Bi3Y4Te in I4/mmm, No. 139 / r2SCAN, from the Fermi surface / average plasma frequency 3.36 eV
Bi6Al2Ca5 in Pbam, No. 55 / r2SCAN, from the Fermi surface / average plasma frequency 1.65 eV
ZnPt5P in P4/mmm, No. 123 / r2SCAN, from the Fermi surface / average plasma frequency 4.31 eV
LiSb4Te7 in P-3m1, No. 164 / r2SCAN+rVV10, from the Fermi surface / average plasma frequency 1.70 eV
Ti3B4 in Immm, No. 71 / r2SCAN, from the Fermi surface / average plasma frequency 4.03 eV
AlZnAg2 in Pmm2, No. 25 / r2SCAN, from the Fermi surface / average plasma frequency 7.72 eV
ReNbSi in P-62m, No. 189 / r2SCAN, from the Fermi surface / average plasma frequency 2.80 eV
K2NiF4-type CoSr2O4 / r2SCAN, from the Fermi surface / average plasma frequency 2.81 eV
TiLi2As2 in P-3m1, No. 164 / r2SCAN+rVV10, from the Fermi surface / average plasma frequency 2.11 eV
Mo2Nb3 in I4/mmm, No. 139 / r2SCAN+rVV10, from the Fermi surface / average plasma frequency 7.40 eV
TlCd in P4/nmm, No. 129 / r2SCAN+rVV10, from the Fermi surface / average plasma frequency 7.66 eV
Nb3P2 in P4/m, No. 83 / r2SCAN+rVV10, from the Fermi surface / average plasma frequency 2.80 eV
Os5V4Mg in P4/mmm, No. 123 / r2SCAN, from the Fermi surface / average plasma frequency 3.80 eV
Ag2K3 in C2/c, No. 15 / r2SCAN+rVV10, from the Fermi surface / average plasma frequency 2.41 eV
GaTa3C in Cmcm, No. 63 / r2SCAN, from the Fermi surface / average plasma frequency 3.39 eV
3R-niobium diselenide / r2SCAN, from the Fermi surface / average plasma frequency 2.77 eV; vs experiment: NbSe2 (P63/mmc): plasma energy = 1.21 eV (along c, from the integrated optical conductivity, on a single crystal)